compound; symmetry; system; expt.; theory; remark; result
SnO2; -; P substituting for O in a sheet, 4.17% P; -; PBEsol+D3(BJ); doubtful; IP 7.2 eV
ordered Al0.25In0.75P; P-43m, no. 215; -; Al0.25In0.75P (alloy, P63mc): band gap 2.05 eV (nanostructure, 300 K, cathodoluminescence); revPBE; -; calculated band gap 1.4 eV
GeSi3; P3m1; Mg substituting for Si (next to 1 Ge and 3 Si), 1 in 27; -; LDA; -; "a-axis length 3.849 Å; lattice parameter c 6.414 Å; average distance from the dopant site to its 4 nearest neighbors 2.548 Å; lattice volume change on a per-atom basis 1.312 %"
C4MoSi3; P3m1, no. 156; (11-20) facet, d_slab = 4.7 Å; -; PBE; -; "average nearest-neighbor distance 1.839 Å; film thickness measured between the outermost atomic centers 3.309 Å; shortest interatomic distance d_min 1.769 Å"
AgCu2Sn; P2_1/m, no. 11; -; -; PBE; -; cell volume per atom 16 Å³/atom
In6SSe2Te3; Cm, no. 8; free-standing 2D crystal, 1-layer-thick film; -; r2SCAN; doubtful: it includes the strain energy of another functional's geometry; heat of formation -0.5 eV atom⁻¹
γ-Si3N4; Fd-3m; -; band gap 5.05 eV; HSE06@PBE; -; calculated band gap 4.7 eV
Ta2O5; Cmmm; (010) surface, 19.7 Å film; Ta2O5 (phase not stated): electron affinity 3.3 eV; PBE; -; EA 4.6 eV
ordered Sn0.2Si0.8C; R3m, no. 160; neutral silicon-on-carbon antisite defect (Si_C) (site 2 of 5), simulation box of 40 atoms; -; PBEsol; -; "avg. 1NN radial relaxation around the defect (+ outward, − inward) 0.237 Å; maximum host-atom displacement Δr_max 0.411 Å"
orthorhombic CaCl2; Pnnm; (010) surface, 6.5 Å film; bulk CaCl2 (Pnnm): band gap 10.5 eV (single crystal, XPS and quantum yield); HSE06@PBE; -; calculated band gap 6.7 eV
As2Ga5InSb4; P1, no. 1; neutral interstitial antimony (Sb_i), 24-atom cell, chemical potentials of the pure elements; -; PBE; doubtful; formation energy 2.5 eV
AsBi3Ca2Mg4; P3m1, no. 156; neutral bismuth vacancy (V_Bi) (site 3 of 3), 30-atom cell, chemical potentials of the pure elements; -; PBEsol; -; formation energy 2.7 eV
MoS3Se3W2; Cm, no. 8; -; -; PBE+D3(BJ); -; direction-averaged hole mass m_h (harmonic mean) 0.755 m₀
SSeZr; -; phosphorus substituting for sulfur (P_S) in a sheet, substituted fraction x = 1/12; -; PET-OMat-S (machine-learned potential); -; ΔE_sub 2.1 eV
ordered In0.5Ga0.5N; P3m1, no. 156; (11-20) facet, d_slab = 10.1 Å; -; PET-OMat-S (machine-learned potential); -; specific surface energy 1.2 J m-2
N5Ti3VZr; I4mm, no. 107; (110) facet, d_slab = 6.5 Å; -; r2SCAN; -; "electronic DOS in a window of about ±0.2 eV centered on the Fermi energy 0.343 states/eV per atom; largest single-site spin moment (m_max) 1.369 μ_B"
TiS2; P-3m1; -; a = 3.41, c = 5.702 Å (298 K, powder X-ray diffraction), density 3.22 g/cm³ (hexagonal); PBE+D3(BJ); -; "a-axis length 3.359 Å; lattice parameter c 5.502 Å; theoretical density 3.458 g/cm3; average nearest-neighbor distance 2.410 Å; average spacing between adjacent layers 5.502 Å"
ZrTe5; Cmcm; sheet, 1 layer; -; PBE+D3(BJ); -; work function φ 4.3 eV
MnP-type chromium(III) phosphide; -; -; formation enthalpy -124.2 kJ/mol (298.15 K, chemical vapour transport equilibria); PET-OMat-S (machine-learned potential); -; heat of formation -0.6 eV atom⁻¹
Bi2BrI5; Cm; -; -; PBEsol+D3(BJ); doubtful: it includes the strain energy of another functional's geometry; heat of formation -0.9 eV atom⁻¹
CGeSi2; P3m1, no. 156; -; -; r²SCAN+D3(BJ)-ATM; -; electronic DOS in a window of about ±0.4 eV centered on the Fermi energy 0.116 states/eV per atom
CuSnO2; P4mm; sheet, 4 layers; -; r²SCAN+D3(BJ); doubtful; electronic DOS in a window of about ±0.2 eV centered on the Fermi energy 0.326 states/eV per atom
WMn; Cmm2; (010) surface, 8.5 Å film; -; PBEsol; -; "average nearest-neighbor distance 2.503 Å; film thickness measured between the outermost atomic centers 6.466 Å; shortest interatomic distance d_min 2.399 Å"
ordered W0.6Mo0.4Si2; Fmmm, no. 69; -; -; MACE-MPA-0 (machine-learned potential); -; lowest zone-center optical phonon frequency (negative if imaginary) 101.2 cm^-1